{"formula": "MgIrF6", "sg": "R-3", "case": "(01-12) surface plane, terminated by a half layer of F, with 2 F and MgIr beneath, from the bulk band edges", "xc": "r²SCAN", "valence band maximum below the vacuum level [eV]": 7.56}
{"formula": "SrGa2B2O7", "sg": "Cmcm", "case": "(110) surface plane, O-terminated, with GaO2 beneath, from the bulk band edges", "xc": "r²SCAN", "valence band maximum below the vacuum level [eV]": 7.05}
{"formula": "MgInBr3", "sg": "Pnma", "case": "(101) surface, ending in In over Br, In, 2 Br and Mg, from the bulk band edges", "xc": "r2SCAN+rVV10", "valence band maximum below the vacuum level [eV]": 4.94}
{"formula": "BaTe3 (barium tritelluride)", "sg": "P-421m", "case": "(201) surface plane, terminated by a half layer of Ba, with 3 Te beneath, from the bulk band edges", "xc": "r2SCAN+rVV10", "valence band maximum below the vacuum level [eV]": 4.68}
{"formula": "barium tetragermanate-type BaSi4O9", "sg": "P321", "case": "(10-10) surface plane, terminated by 2 O, with O beneath, from the bulk band edges", "xc": "HSE", "valence band maximum below the vacuum level [eV]": 8.70}
{"formula": "KNaTeO3·3H2O", "sg": "P31c", "case": "(10-10) surface plane, terminated by a half layer of Te2O2, with H beneath, from the bulk band edges", "xc": "r²SCAN", "valence band maximum below the vacuum level [eV]": 6.08}
{"formula": "SrGa2As2", "sg": "P2/m", "case": "(001) surface, ending in Ga over As and Sr, from the bulk band edges", "xc": "r²SCAN", "valence band maximum below the vacuum level [eV]": 3.52}
{"formula": "Zn3(AsO4)2 (zinc orthoarsenate)", "sg": "P21/c", "case": "(010) surface plane, terminated by a half layer of Zn, with O beneath, from the bulk band edges", "xc": "r²SCAN", "valence band maximum below the vacuum level [eV]": 7.42}
{"formula": "CaTiN2", "sg": "Pmmn", "case": "(001) surface plane, Ca-terminated, with N beneath, from the bulk band edges", "xc": "r²SCAN", "valence band maximum below the vacuum level [eV]": 3.13}
{"formula": "AgPtF6", "sg": "P-1", "case": "(10-1) surface plane, terminated by a half layer of F, with F beneath, from the bulk band edges", "xc": "HSE", "valence band maximum below the vacuum level [eV]": 9.32}
{"formula": "MgSc2O4", "sg": "Fd-3m", "case": "(110) surface, ending in half a plane of O over half a plane of Sc, half a plane of O and MgScO2, from the bulk band edges", "xc": "r²SCAN", "valence band maximum below the vacuum level [eV]": 6.63}
{"formula": "ScWN3", "sg": "P21/m", "case": "(001) surface plane, N-terminated, with W beneath, from the bulk band edges", "xc": "r²SCAN", "valence band maximum below the vacuum level [eV]": 6.25}
{"formula": "BeGeAsP", "sg": "I212121", "case": "(110) surface, ending in As over BeGe, from the bulk band edges", "xc": "r²SCAN", "valence band maximum below the vacuum level [eV]": 5.29}
{"formula": "CaAgPO4", "sg": "Cmcm", "case": "(010) surface plane, terminated by a half layer of O, with Ag beneath, from the bulk band edges", "xc": "HSE", "valence band maximum below the vacuum level [eV]": 7.40}
{"formula": "Ca10(PO4)6Te", "sg": "P-3", "case": "(10-11) surface plane, terminated by O (out of CaO2), with Ca (out of CaO), O (out of CaO), O, PO, CaO (out of CaO2) and PO2 beneath, from the bulk band edges", "xc": "r²SCAN", "valence band maximum below the vacuum level [eV]": 5.48}
{"formula": "Cd2OS", "sg": "I-42d", "case": "(110) surface plane, Cd-terminated, with OS beneath, from the bulk band edges", "xc": "r²SCAN", "valence band maximum below the vacuum level [eV]": 6.01}
{"formula": "CuC5N2H5I", "sg": "P-1", "case": "(110) surface plane, I-terminated, with H beneath, from the bulk band edges", "xc": "HSE", "valence band maximum below the vacuum level [eV]": 5.69}
{"formula": "Mn2SnS4", "sg": "Cmmm", "case": "(201) surface plane, Mn2SnS4-terminated, with Mn2SnS4 beneath, from the bulk band edges", "xc": "HSE", "valence band maximum below the vacuum level [eV]": 6.11}
{"formula": "Sb2Se3 (antimony(III) selenide)", "sg": "C2/m", "case": "(201) surface plane, Se-terminated, with Se and Sb beneath, from the bulk band edges", "xc": "r2SCAN+rVV10", "valence band maximum below the vacuum level [eV]": 5.26, "lab value": "Sb2Se3 (orthorhombic, Pbnm setting, Pnma): ionisation energy 5.13 eV ((100) face, XPS valence band edge and secondary electron cut-off)"}
{"formula": "CaMgSi2O6 (calcium magnesium metasilicate)", "sg": "C2/c", "case": "(010) surface plane, Mg-terminated, with 2 O beneath, from the bulk band edges", "xc": "HSE", "valence band maximum below the vacuum level [eV]": 8.66}
{"formula": "cesium silver antimony chloride double perovskite", "case": "(100) surface plane, terminated by a half layer of Cs2Cl2, with AgSbCl4 beneath, from the bulk band edges", "xc": "HSE", "valence band maximum below the vacuum level [eV]": 4.44}
{"formula": "ZnSnP2 (zinc tin phosphide)", "sg": "P-4m2", "case": "(110) surface plane, terminated by a half layer of P, with ZnSn beneath, from the bulk band edges", "xc": "HSE", "valence band maximum below the vacuum level [eV]": 5.68, "lab value": "ZnSnP2 (I-42d): ionisation energy 5.2 eV"}
{"formula": "In2TeO6 (indium tellurate)", "sg": "P321", "case": "(10-10) surface plane, terminated by 2 O, with O beneath, from the bulk band edges", "xc": "HSE", "valence band maximum below the vacuum level [eV]": 9.30}
{"formula": "TiVF6", "sg": "Fm-3m", "case": "(100) surface plane, F-terminated, with TiVF4 beneath, from the bulk band edges", "xc": "r2SCAN+U", "valence band maximum below the vacuum level [eV]": 5.46}